PBEsol gives Si-XII an atomic volume of 17.7 Å³ per atom. Measurements on Si (Fd-3m) find a volume of 20.02 Å³/atom (298 K, diffraction).

rev-vdW-DF2 predicts that Ge₂As₂Te₅ (space group P3̄m1, trigonal) (at a pressure of 0.5 GPa) has an atomic volume of 27.3 Å³ per atom.

revTPSS gives ordered Ga₀.₂₅In₀.₇₅As (space group Pmm2, orthorhombic) an atomic volume of 27.1 Å³ per atom.

PET-OMat-S (machine-learned potential) gives Sn₆SiO₈ (space group P6₃mc, hexagonal) (uniaxial [0001] strain of -0.5%) an atomic volume of 19.0 Å³ per atom. When unstrained Sn6SiO8 (P63mc) is measured, the volume is 18.77 Å³/atom (diffraction).

rev-vdW-DF2 predicts that PbSnCO (space group P3m1, trigonal) has an atomic volume of 19.2 Å³ per atom.

PBE+U gives Sr₃VSn₂O₉ (space group C2/c, monoclinic) an atomic volume of 13.2 Å³ per atom.

PBEsol predicts that MgSc₂S₄ thiospinel (initial symmetry I41/amd) has an atomic volume of 21.1 Å³ per atom. Experimentally, MgSc2S4 (Fd-3m) has a volume of 21.43 Å³/atom (diffraction).

PBE predicts that chalcopyrite MgGeP₂ has an atomic volume of 22.9 Å³ per atom.

PBEsol predicts that HfGe₂ (space group Cmcm, orthorhombic) (-0.5% equibiaxial strain in (001)) has an atomic volume of 17.4 Å³ per atom. Measurements on unstrained HfGe2 (Cmcm) find a volume of 18.03 Å³/atom (diffraction).

PBE+D3 gives AlBNP (space group P-6m2) an atomic volume of 14.9 Å³ per atom.

PBE predicts that RuNiAl3 (space group I4mm) has an atomic volume of 13.4 Å³ per atom.

PBEsol+D3 gives S (space group P3₁21, trigonal) an atomic volume of 20.8 Å³ per atom. In experiments on S (Fddd), the volume is 25.32 Å³/atom (diffraction).